{"compound": "lithium orthoniobate (Li3NbO4)", "space_group": "I4/mmm", "system": "P = 9 GPa", "method": "PET-OMAD-S (machine-learned potential)", "volume per atom [Å³ per atom]": 8, "observed": "Li3NbO4 (C2/m) at ambient pressure: volume 9.39 Å³/atom (20 K, diffraction)"}